DFT results

Pt2GeSn (Amm2) | PET-OMat-S (machine-learned potential) | V/N: 19.4 Å³/atom
beta-Nb2C (P-31m), at 9 GPa | DFT-PBEsol | V/N: 13.3 Å³/atom
Zn$_{6}$Te$_{5}$Se (#12) | DFT-r2SCAN | V/N: 22.8 Å³/atom
AuCu$_{7}$ (#225) | EAM (force field) | V/N: 12.5 Å³/atom
Zr$_{4}$NiGaN$_{2}$ (#187) | DFT-PBEsol | V/N: 15.1 Å³/atom
GaGeBi$_{2}$ (#225) | LAK | V/N: 27.8 Å³/atom
scheelite calcium wolframate, +1.5% uniaxial deformation along [001] | DFT-PBEsol | V/N: 12.9 Å³/atom; vs expt.: unstrained CaWO4 (I41/a): volume 13.03 Å³/atom (diffraction)
LaV2O6 (C2/m), +3% biaxial strain in the (010) plane | vdW-DF2 | V/N: 17.0 Å³/atom
La$_{4}$As$_{2}$SSe$_{2}$ (#12), -2% uniaxial deformation along [010] | DFT-r2SCAN | V/N: 28.7 Å³/atom
TaCo$_{4}$Au (#216), non-spin-polarized | DFT-PBEsol | V/N: 12.0 Å³/atom
nickelous oxide (NiO) (#87) | rigid-ion Morse (force field) (remark: doubtful: it relaxed to a cell whose proportions differ from the given one's by over 8%) | V/N: 12.4 Å³/atom; vs expt.: NiO (Fm-3m): volume 9.08 Å³/atom (diffraction)
Co2Pt2Ni3Al7 (P4/mmm), +1% biaxial strain in the (001) plane | DFT-PBEsol | V/N: 12.4 Å³/atom
Sc$_{8}$Si (#139) | DFT-PBEsol | V/N: 21.7 Å³/atom
ReSTe (#216), -1.5% uniaxial deformation along [110] | DFT-PBEsol | V/N: 20.9 Å³/atom; vs expt.: unstrained ReSTe (F-43m): volume 21.11 Å³/atom (296 K, diffraction)
Ga$_{4}$AlP$_{3}$Sb$_{2}$ (#44) | PET-MAD-S 1.6 (machine-learned potential) | V/N: 23.5 Å³/atom
MgZnLa$_{2}$Ge$_{2}$ (#71) | DFT-HSE06 | V/N: 24.3 Å³/atom
TiRh$_{4}$Al$_{5}$ (#123) | MS-B86bl | V/N: 13.9 Å³/atom
elemental nitrogen (N) (#15), pressurized to 6 GPa | HSE06+D3 | V/N: 13.8 Å³/atom
ZnSiCl$_{6}$ (#148) | DFT-HSE06 | V/N: 20.9 Å³/atom
TaAg$_{3}$ (#225) | r2SCAN+SOC | V/N: 17.1 Å³/atom
La$_{2}$GeBr$_{2}$ (#166) | HSE06+D3 | V/N: 33.9 Å³/atom
Ni$_{7}$Sb (#187) | SevenNet-0 (machine-learned potential) | V/N: 11.8 Å³/atom
Al$_{3}$SbSeS$_{2}$ (#8) | rev-vdW-DF2 | V/N: 21.8 Å³/atom
LiSeAsS (#8), (100) biaxial strain, ε = +1% | DFT-r2SCAN | V/N: 20.9 Å³/atom